| compound | space group | case | functional | result | measured |
|---|---|---|---|---|---|
| CaAgTeBr | R-3m | on the lattice of CaAgTeI | DFT-r2SCAN | conduction-band effective mass 0.31 m_0 | - |
| ordered In<sub>0.25</sub>Ga<sub>0.75</sub>As<sub>0.25</sub>Sb<sub>0.75</sub> | Pmm2 | - | DFT-HSE06 | computed E<sub>g</sub>^dir 0.484 eV | - |
| SnGeSeTe | Pm | +3% biaxial strain in the (001) plane | DFT-HSE06 | computed band gap 1.15 eV | - |
| PtCu<sub>3</sub>Al<sub>3</sub> | R3m | - | DFT-r2SCAN | DOS near E<sub>F</sub> (about ±0.2 eV) 0.319 states/eV per atom | - |
| Ag3CuRu2 | Amm2 | - | DFT-PBEsol | net magnetization 0.00 μB/atom | - |
| MoPSb | Cmc2<sub>1</sub> | - | revTPSS | DOS near E<sub>F</sub> (about ±0.2 eV) 0.216 states/eV per atom | - |
| iron hemiboride | I4/mcm | at 1.5 GPa | PBEsol+DMFT | largest paramagnetic-state d-shell local moment at long times 0.847 μ_B; largest instantaneous d-shell magnetic moment 1.920 μ_B; quasi-particle mass in units of the bare band mass 2.088 | - |
| SnVMoS<sub>6</sub> | P3m1 | at 4 GPa | r²SCAN+SOC | net magnetization 0.12 μB/atom | - |
| Ta<sub>2</sub>TiSiC<sub>4</sub> | P3m1 | -2% biaxial strain in the (10-10) plane | PBEsol+DMFT | largest paramagnetic-state d-shell local moment at long times 0.078 μ_B; largest instantaneous d-shell magnetic moment 1.482 μ_B; quasi-particle mass in units of the bare band mass 1.042 | - |
| C<sub>6</sub>H<sub>8</sub>O<sub>2</sub> | C2/c | at 2 GPa | r²SCAN+D3(BJ) | a-axis lattice constant 19.15 Å; unit-cell edge length b 3.591 Å; length of lattice vector c 14.72 Å; crystallographic density D<sub>x</sub> 1.496 g/cm³; average nearest-neighbour interatomic distance 1.097 Å; min. H–1NN distance 1.018 Å | C6H8O2 (C2/c): a = 20.01, b = 4.02, c = 15.82 Å (X-ray rotation and precession photographs, on the paper's own axes) |
| ordered Sr<sub>0.25</sub>Ca<sub>0.75</sub>S | Cmmm | - | DFT-HSE06 | computed band gap 3.42 eV | - |
| Na2UF8 | I4/mmm | +3.6% biaxial strain in the (001) plane | DFT-r2SCAN | V/N 15.2 Å³ per atom | - |
| Ag5Se2Cl | C2/m | - | r²SCAN0 | computed E<sub>g</sub>^dir 3.312 eV | - |
| manganese ditelluride | R-3m | - | DFT-HSE06 | net magnetization 1.04 μB/atom | - |
| Cr<sub>3</sub>Se<sub>4</sub> | P-1 | +3% biaxial strain in the (001) plane, other dimensions held | PBEsol+DMFT | computed band gap 0.00 eV | - |
| β-Zn2V2O7 | C2/m | -4.5% biaxial strain in the (001) plane | DFT-r2SCAN | V/N 11.6 Å³ per atom | unstrained Zn2V2O7 (C2/m): volume 12.71 Å³/atom (diffraction) |